Computed values

Calculations on LiHf3N4 [Pm-3m] with r2SCAN meta-GGA yield an E_form of -1.78 eV atom⁻¹.

Calculations on LiPdH2 [P4/mmm] with DFT (PBEsol) yield an E_form of -0.41 eV atom⁻¹.

With r2SCAN+rVV10, we obtain for HgGeS [P21/m] an E_form of -0.12 eV atom⁻¹.

Calculations on Ag2SiP2 [I-42d] with r2SCAN meta-GGA yield an E_form of -0.12 eV atom⁻¹.

Calculations on CsCuS2 [Cmcm] with r2SCAN meta-GGA yield an E_form of -0.71 eV atom⁻¹.

With r2SCAN meta-GGA, we obtain for Rb4SnO4 [P2_12_12_1] an E_form of -1.60 eV atom⁻¹.

Calculations on KLuPt2 [R-3m] with r2SCAN+rVV10 yield an E_form of -0.46 eV atom⁻¹.

Calculations on LiNdO2 [P2_1/c] with r2SCAN meta-GGA yield an E_form of -3.01 eV atom⁻¹.

Calculations on K5Ba2Te3 [R3m] with r2SCAN+rVV10 yield an E_form of -1.11 eV atom⁻¹.

Calculations on Ba2HgPdO4 [P4/mmm] with r2SCAN+rVV10 yield an E_form of -1.76 eV atom⁻¹.

With HSE06 hybrid DFT, we obtain for Sb12SiO20 [I23] an E_form of -1.34 eV atom⁻¹.

Calculations on YCuZn12 [Fm-3c] with DFT-LDA yield an E_form of -0.22 eV atom⁻¹.

Calculations on ordered Sr0.5Ca0.5O2 [C2] with r2SCAN meta-GGA yield an E_form of -2.11 eV atom⁻¹.

With vdW-DF3-opt2, we obtain for YTe3Se [P4/nmm] an E_form of -0.86 eV atom⁻¹.

Calculations on CrSiS3 [P-31m] with r2SCAN+rVV10 yield an E_form of -0.84 eV atom⁻¹.

Calculations on FeAsO4 [Cmmm] with r2SCAN+U yield an E_form of -1.50 eV atom⁻¹. Experimentally, FeAsO4 (P21/c) has a formation enthalpy of -1.553 eV/atom (298.15 K, calorimetry).

With r2SCAN+rVV10, we obtain for Sc2SnSe4 [R-3m] an E_form of -1.45 eV atom⁻¹.

Calculations on NaZn2Bi2 [P-3m1] with r2SCAN+rVV10 yield an E_form of -0.11 eV atom⁻¹.

With r2SCAN meta-GGA, we obtain for SrIr2O4 [Pnma] an E_form of -1.38 eV atom⁻¹.

With r2SCAN meta-GGA, we obtain for bixbyite-type Zr2ON2 [Ibca] an E_form of -2.39 eV atom⁻¹.

With r2SCAN+rVV10, we obtain for Au2SbAsTe2 [P1] an E_form of -0.07 eV atom⁻¹.

With r2SCAN meta-GGA, we obtain for CsRbWO2F4 [Ama2] an E_form of -2.89 eV atom⁻¹.

Calculations on Gd2Au4O9 [P42/mnm] with r2SCAN meta-GGA yield an E_form of -1.34 eV atom⁻¹.

Calculations on V3O7F [Pmmn] with HSE06 hybrid DFT yield an E_form of -2.33 eV atom⁻¹.

With r2SCAN+rVV10, we obtain for Be5P4F10 [P-4m2] an E_form of -2.72 eV atom⁻¹.

Calculations on Na2PdH2 [I4/mmm] with r2SCAN+rVV10 yield an E_form of -0.30 eV atom⁻¹.

Calculations on LaYGa2O6 [R3] with r2SCAN meta-GGA yield an E_form of -2.94 eV atom⁻¹.

Calculations on Sr2TaO4 [I4/mmm] with r2SCAN meta-GGA yield an E_form of -3.06 eV atom⁻¹.

With r2SCAN+U, we obtain for SrNiCo2O6 [Cmcm] an E_form of -1.58 eV atom⁻¹.

With DFT (PBEsol), we obtain for NaAuS [Ccc2] an E_form of -0.64 eV atom⁻¹.

With HSE06 hybrid DFT, we obtain for MgS [F-43m] an E_form of -1.57 eV atom⁻¹. Experimentally, MgS (Fm-3m) has a formation enthalpy of -1.78 eV/atom.

With r2SCAN meta-GGA, we obtain for HfSn3O8 [Immm] an E_form of -2.33 eV atom⁻¹.